DFT results

formula & space group & case & theory & remark & result & measured \\
\hline
Ga1 P1 Ru2 & P2$_{1}$, No. 4 & - & GGA-PBEsol & - & frequency of the lowest Γ-point optical mode (negative values denote imaginary frequencies) 130.8 cm⁻¹ & - \\
Fe1 Ni1 & R$\bar{3}$m, No. 166 & (10$\bar{1}$0) surface plane, thickness t = 3.6 Å & DFT-LDA & - & density of electronic states g(E) within roughly 0.2 eV on either side of the Fermi level 1.216 states/eV per atom; spin polarization near the Fermi level -70.21 %; maximum local spin moment 2.953 μ_B & - \\
ordered Hf$_{0.25}$Zr$_{0.75}$ & P6$_{3}$/mmc, No. 194 & (0001) surface plane, thickness t = 10.2 Å & revPBE & - & computed band gap E$_{g}$ 0.00 eV & - \\
α-germanium monosulfide & - & two-dimensional (2D) nanosheet, 1 layer thick & PBE0@PBE & - & computed band gap E$_{g}$ 2.98 eV & GeS (Pnma): band gap = 1.6 eV (nanostructure, 60 layers, absorption edge) \\
ordered Ga$_{0.75}$Al$_{0.25}$As & P3m1, No. 156 & (11$\bar{2}$0) surface plane, thickness t = 10.0 Å & DFT-LDA & doubtful: it includes the strain energy of another functional's geometry & specific surface energy 0.77 J/m^2 & - \\
TiO (titanium monoxide) & P$\bar{6}$m2, No. 187 & (11$\bar{2}$0) surface plane, thickness t = 8.4 Å & MACE-MPA-0 (machine-learned potential) & - & specific surface energy 1.40 J/m^2 & - \\
SnS$_{2}$ (tin disulfide) & - & neutral tin vacancy defect (Vac$_{Sn}$) in a sheet, calculated in a cell of 36 atoms & GGA-PBE & - & E$_{vac}$ − E$_{CBM}$ 5.45 eV & - \\
ordered Si$_{0.5}$Sn$_{0.5}$ & P3m1, No. 156 & (11$\bar{2}$0) surface plane, H-terminated 4.2 Å slab & GGA-PBEsol & - & film thickness t between the outermost non-hydrogen atom centers 2.087 angstrom; minimum pair distance r$_{min}$ (H atoms omitted) 2.334 angstrom & - \\
Ge1 Li1 Si1 & R3m, No. 160 & (11$\bar{2}$0) surface plane, thickness t = 11.6 Å & GGA-PBE & - & density of electronic states g(E) within roughly 0.2 eV on either side of the Fermi level 0.327 states/eV per atom & - \\
ordered In$_{0.5}$Ga$_{0.25}$Al$_{0.25}$P & I$\bar{4}$, No. 82 & neutral indium-on-aluminum antisite defect (In$_{Al}$), calculated in a cell of 32 atoms & GGA-PBEsol & - & mean radial displacement of the defect's first coordination shell (positive outward) 0.134 angstrom; maximum atomic displacement in the host lattice 0.136 angstrom & - \\
HCdOCl & P63mc & - & r²SCAN+D4 & - & computed widest gap in the density of states around E$_{F}$ 3.144 eV; computed energy gap between occupied and unoccupied states 3.144 eV & - \\
Pt1 Se8 Sn3 & P$\bar{3}$m1, No. 164 & - & HSEsol & - & computed widest gap in the density of states around E$_{F}$ 0.447 eV; computed energy gap between occupied and unoccupied states 0.447 eV & - \\
orthorhombic platinum silicide & Pnma, No. 62 & (100) surface plane, thickness t = 11.1 Å & revPBE & - & E$_{vac}$ − E$_{F}$ 4.98 eV & PtSi (Pnma): work function = 5.4 eV (300 K) \\
AlGaPAs & R3m & - & GFN1-xTB (tight binding) & - & highest phonon frequency at q = 0 for the cell used in the calculation 421.2 cm⁻¹ & - \\
Pb5Sn2S4Se3 & C2 & As substituting for S (site 1 of 4), 1 in 8 & GGA-PBEsol & - & unit-cell parameter a 7.265 angstrom; lattice constant b 29.57 angstrom; unit cell dimension c 4.174 angstrom; mean distance between the dopant and its 6 nearest neighbours 2.907 angstrom; relative change in volume per atom 0.004 % & - \\
AgCuS (silver copper sulfide) & Pnma, No. 62 & (010) surface plane, thickness t = 7.9 Å & GGA-PBEsol & - & ionization potential (IP) 5.51 eV & - \\
ZrO$_{2}$ (zirconia) & P4$_{2}$/nmc, No. 137 & (100) surface plane, thickness t = 16.3 Å & HSE06@PBE & - & computed band gap E$_{g}$ 5.42 eV & bulk ZrO2 (tetragonal, P42/nmc): band gap = 5.8 eV \\
Al2 Cu1 Ir1 & - & slab cut parallel to the (110) plane, approx. thickness 8 Å, Ta instead of the outermost Al & GGA-PBEsol & - & density of electronic states g(E) within roughly 0.2 eV on either side of the Fermi level 0.645 states/eV per atom & - \\
SnGe & F-43m & neutral Sn vacancy, 32-atom cell, Ge-rich & PET-OMAD-S (machine-learned potential) & - & E$_{f}$ 2.30 eV & - \\
Ge (germanium) & - & - & GGA-PBE & doubtful & density of electronic states g(E) within roughly 0.2 eV on either side of the Fermi level 0.016 states/eV per atom & - \\
Fe1 Mn1 Ni5 Pt1 & Pmm2, No. 25 & copper dopant on a platinum site (Cu$_{Pt}$) (next to 4 Mn, 6 Ni and 2 Pt), 1 of 4 replaced & r²SCAN & - & density of electronic states g(E) within roughly 0.4 eV on either side of the Fermi level 0.506 states/eV per atom; spin polarization near the Fermi level -40.12 %; net spin magnetization integrated over the cell 42.45 μ_B; maximum local spin moment 3.651 μ_B & - \\
Al2 Ir1 Rh1 & P4/mmm, No. 123 & - & optB88-vdW & doubtful: it includes the strain energy of another functional's geometry & ΔH$_{f}$ -0.97 eV atom⁻¹ & - \\
3R-ZrCl2 & R3m & sheet, 1 layer & DFT-LDA & - & ionization potential (IP) 4.21 eV & - \\
Hf2 I3 P3 & Pm, No. 6 & two-dimensional (2D) nanosheet, thickness of 3 layers & PBE+D3(BJ) & doubtful: differences from other cells or methods may come from unequal k-meshes, smearings or other settings & density of electronic states g(E) within roughly 0.2 eV on either side of the Fermi level 0.210 states/eV per atom & - \\
MgO & Fm-3m & (001) surface, 4.2 Å film & PW91 & - & specific surface energy 0.89 J/m^2 & surface energy = 1.2 J/m² ((001) face, extrapolated to 0 K, cleavage or contact angle) \\
ordered Cs$_{0.5}$K$_{1.5}$PO$_{3}$F & Pmn2$_{1}$, No. 31 & - & SevenNet-0 (machine-learned potential) & - & highest phonon frequency at q = 0 for the cell used in the calculation 1145 cm⁻¹ & - \\
ordered PbS$_{0.4}$Se$_{0.6}$ & I4/mmm, No. 139 & (100) surface plane, thickness t = 6.4 Å & GGA-PBE & - & E$_{vac}$ − E$_{F}$ 4.23 eV & - \\
pyrite-type CdS$_{2}$ & - & (001) surface plane, thickness t = 6.3 Å & GGA-PBE & - & ionization potential (IP) 5.08 eV & - \\
LaYO3 & P1 & neutral H interstitial, 30-atom cell, from the pure elements & GGA-PBEsol & doubtful: it includes the strain energy of another functional's geometry & E$_{f}$ 1.70 eV & - \\
Ge1 N4 Si2 & P2$_{1}$/m, No. 11 & (010) surface plane, thickness t = 4.4 Å & SevenNet-0 (machine-learned potential) & - & specific surface energy 2.39 J/m^2 & - \\
Bi$_{2}$Te$_{3}$ (bismuth telluride) & R$\bar{3}$m, No. 166 & two-dimensional (2D) nanosheet, thickness of 3 layers & PBE+D3(BJ) & - & E$_{vac}$ − E$_{CBM}$ 4.46 eV & Bi2Te3 (R-3m): electron affinity = 5.2 eV \\
Mo1 S2 Te2 V1 & P$\bar{6}$m2, No. 187 & arsenic dopant on a sulfur site (As$_{S}$), 25% As-doped & PBE+D3(BJ) & - & maximum local spin moment 0.595 μ_B & - \\